GW (G0W0@PBEsol) run on rhombohedral ordered Cs1.5Li1.5P in R-3m finished: calculated band gap = 2.17 eV
rSCAN run on B5Al3P5As3 in P3m1 (remark: doubtful: the gap is so narrow that the bands may be crossed or inverted) finished: calculated band gap = 0.08 eV
PBEsol run on cubic TiPd3Si8 in Pm-3m, same cell size and shape as NiPd3Si8 finished: calculated band gap = 0.00 eV
HISS run on tetragonal ordered Na0.5Li0.5InTe2 in I-4, under +4.5% shear between [001] and [100] finished: calculated band gap = 2.38 eV
LDA run on monoclinic ScBiS2 in C2/c, -2.4% [010] uniaxial strain finished: calculated band gap = 0.00 eV
HSE06 run on AlO in I4/mmm finished: calculated band gap = 3.70 eV
LDA run on B20 cobalt monosilicide, +1.2% [110] uniaxial strain finished: calculated band gap = 0.00 eV
HSE06 run on LaCoAgSi2 in F222 finished: calculated band gap = 0.00 eV
rVV10 run on monoclinic InSbS3 in C2/m, +1% (100) biaxial strain finished: calculated band gap = 0.99 eV
HSE06 run on orthorhombic AuSnSb2 in Cmmm, at 2 gigapascals finished: calculated band gap = 0.00 eV
HSE06 run on orthorhombic CoMo3 in Immm, +1% strain along the [001] axis, no transverse cell relaxation finished: calculated band gap = 0.00 eV
AM05 run on rhombohedral NaLuTe2 in R-3m finished: calculated band gap = 1.10 eV
GLLB-SC run on rhombohedral PbHfO3 (lead hafnate) in R3m finished: calculated band gap = 5.31 eV [measured: PbHfO3 (perovskite, Pbam): band gap 3.4 eV (optical measurement)]
HSE06 run on tetragonal ordered In0.75Al0.25P in I-42m, -2.4% (100) biaxial strain, out-of-plane dimension fixed finished: calculated band gap = 2.25 eV [measured: In0.75Al0.25P (alloy, P63mc): band gap 2.05 eV (nanostructure, 300 K, cathodoluminescence)]
WC run on tetragonal Mg3Zn2Sn in P4/mmm finished: calculated band gap = 0.00 eV
PBEsol0 run on monoclinic ordered MgSe0.75Te0.25 in Cm finished: calculated band gap = 3.49 eV